DFT results

rutile nickel(II) fluoride in P4₂/mnm, No. 136 was studied in revPBE, where its C33 equals 180 GPa, its C44 equals 38.0 GPa and its C66 equals 76.6 GPa. When NiF2 (P42/mnm) is measured, the C33 is 220.8 GPa (300 K, ultrasonic pulse superposition), the C44 is 46.5 GPa (300 K, ultrasonic pulse superposition) and the C66 is 99.4 GPa (300 K, ultrasonic pulse superposition).